crystal, space group, case, functional, remark, result, measured
rhombohedral FeVO3, "R3c, rhombohedral", -, DFT (r2SCAN), -, density of states within about 0.2 eV of the Fermi level 0.365 states/eV per atom; spin polarisation near the Fermi level -100 %; largest spin moment on one atom 3.701 μB, -
CsBi2, Fd-3m, -, DFT (PBE), "doubtful: the k-mesh, or the interpolation on it, may be too coarse", density of states within about 0.2 eV of the Fermi level 0.717 states/eV per atom, -
Cu2AgSn, Fm-3m, -, TPSS, -, density of states within about 0.2 eV of the Fermi level 0.216 states/eV per atom; mean Fermi velocity 12.32 10⁵ m/s, -
hexagonal ZrWC2, "P-6m2, hexagonal", -1.2% isotropic strain within the (0001) plane, rev-vdW-DF2, -, "density of states within about 0.2 eV of the Fermi level 0.646 states/eV per atom; mean Fermi velocity 3.184 10⁵ m/s; energy relative to the unstrained cell 6.308 meV/atom; mean in-plane stress, positive in tension -7.262 GPa", -
monoclinic Pt2AgNiSi4, "Pm, monoclinic", -, DFT (PBEsol), -, density of states within about 0.2 eV of the Fermi level 0.364 states/eV per atom, -
rhombohedral ordered Si0.5Ge0.4Sn0.1, "R3m, rhombohedral", +0.8% isotropic strain within the (0001) plane, DFT (PBE), -, "density of states within about 0.2 eV of the Fermi level 0.074 states/eV per atom; energy relative to the unstrained cell 1.211 meV/atom; mean in-plane stress, positive in tension 1.195 GPa", -
tetragonal KLaRu2O6, "I-42m, tetragonal", -1.5% isotropic strain within the (001) plane, DFT (r2SCAN), -, "density of states within about 0.2 eV of the Fermi level 0.260 states/eV per atom; spin polarisation near the Fermi level -89.50 %; largest spin moment on one atom 1.402 μB; energy relative to the unstrained cell 6.318 meV/atom; mean in-plane stress, positive in tension -5.295 GPa", -
orthorhombic PdNiGeSi, "Pmc2_1, orthorhombic", -1% isotropic strain within the (001) plane, DFT (PBE), -, "density of states within about 0.2 eV of the Fermi level 0.288 states/eV per atom; energy relative to the unstrained cell 1.654 meV/atom; mean in-plane stress, positive in tension -1.873 GPa", -
hexagonal ordered NiSe0.5S0.5, "P-6m2, hexagonal", sheared by +1.8% between the [1-100] and [0001] axes, DFT (PBE), "doubtful: the average over energy may be far from the value at the Fermi level itself, and can even change the other way", density of states within about 0.2 eV of the Fermi level 0.666 states/eV per atom, -
trigonal HfWMo2N4, "P3m1, trigonal", 5 GPa, DFT (PBEsol), -, density of states within about 0.2 eV of the Fermi level 0.350 states/eV per atom, -
tetrataenite (FeNi), -, uniaxially strained by -1% along [110], DFT (PBE), -, "density of states within about 0.2 eV of the Fermi level 0.615 states/eV per atom; mean Fermi velocity 4.615 10⁵ m/s; spin polarisation near the Fermi level -27.46 %; largest spin moment on one atom 2.550 μB; energy relative to the unstrained cell 0.319 meV/atom; uniaxial stress, positive in tension -1.151 GPa", "unstrained Fe0.5Ni0.5 (alloy, Fm-3m): ordered moment = 2.54 μB (single crystal, for Fe, 300 K, disordered, neutron scattering)"
orthorhombic HfZrVN3, "Imm2, orthorhombic", -1% isotropic strain within the (001) plane, DFT (PBE), -, density of states within about 0.2 eV of the Fermi level 0.407 states/eV per atom; spin polarisation near the Fermi level 20.01 %; largest spin moment on one atom 1.310 μB, -
V2SnGe, Pmmm, at 4 GPa, DFT (PBEsol), -, density of states within about 0.2 eV of the Fermi level 0.812 states/eV per atom; mean Fermi velocity 3.646 10⁵ m/s, -
HfSiP2Cl2, Pm, at 0.5 GPa, rev-vdW-DF2, -, density of states within about 0.2 eV of the Fermi level 0.184 states/eV per atom, -
α-manganese monosulfide, -, +1.2% isotropic strain within the (001) plane, DFT (PBE), not the ground state, "density of states within about 0.2 eV of the Fermi level 0.487 states/eV per atom; mean Fermi velocity 5.283 10⁵ m/s; spin polarisation near the Fermi level 3.77 %; largest spin moment on one atom 4.077 μB; energy relative to the unstrained cell 1.501 meV/atom; mean in-plane stress, positive in tension 1.145 GPa", "unstrained MnS (Fm-3m): ordered moment = 4.54 μB (powder, for Mn, 4.2 K, neutron diffraction)"
B1 hafnium mononitride, -, -, DFT (PBEsol), -, density of states within about 0.2 eV of the Fermi level 0.298 states/eV per atom; energy relative to the P63/mmc structure -29.40 meV/atom, -
hexagonal PdCo5, "P-6m2, hexagonal", "(11-20) biaxial strain, ε_∥ = +2.4%, ε_⊥ = 0", DFT (PBE), -, "density of states within about 0.2 eV of the Fermi level 1.015 states/eV per atom; spin polarisation near the Fermi level -67.32 %; largest spin moment on one atom 1.807 μB; mean in-plane stress, positive in tension 9.617 GPa", -
rhombohedral PtAu, "R-3m, rhombohedral", -, RPBE, -, density of states within about 0.2 eV of the Fermi level 0.600 states/eV per atom; mean Fermi velocity 6.254 10⁵ m/s; shear modulus (Hill average) 46.36 GPa; Young's modulus (Hill average) 128.1 GPa; elastic constant C11 276.0 GPa; elastic constant C12 140.5 GPa, -
Nb2CSn MAX phase, -, -, DFT-LDA, -, density of states within about 0.2 eV of the Fermi level 0.417 states/eV per atom, -
L12 Pd3Fe, -, -1.2% isotropic strain within the (001) plane, WC, -, density of states within about 0.2 eV of the Fermi level 0.815 states/eV per atom; mean Fermi velocity 3.103 10⁵ m/s; spin polarisation near the Fermi level -45.66 %; largest spin moment on one atom 3.312 μB, "unstrained Pd3Fe (Cu3Au type, Pm-3m): ordered moment = 2.7 μB (for Fe)"
orthorhombic ordered Zr0.5Ti0.5C, "Pmmn, orthorhombic", -, vdW-DF-C09, -, density of states within about 0.2 eV of the Fermi level 0.150 states/eV per atom, -
B31 manganese monophosphide, -, "+3% strain along [010], no Poisson relaxation", DFT (PBE), -, "density of states within about 0.2 eV of the Fermi level 0.499 states/eV per atom; spin polarisation near the Fermi level -53.51 %; largest spin moment on one atom 1.572 μB; uniaxial stress, positive in tension 6.251 GPa", "unstrained MnP (Pnma): ordered moment = 1.29 μB (for Mn, roughly, in the ferromagnetic phase)"
hexagonal InBeAs, "P6_3/mmc, hexagonal", at the lattice parameters of LiBeAs, revPBE, -, density of states within about 0.2 eV of the Fermi level 0.343 states/eV per atom, -
rhombohedral CuAl3, "R-3m, rhombohedral", +1% isotropic strain within the (11-20) plane, DFT (PBEsol), -, "density of states within about 0.2 eV of the Fermi level 0.356 states/eV per atom; energy relative to the unstrained cell 1.328 meV/atom; mean in-plane stress, positive in tension 1.566 GPa", -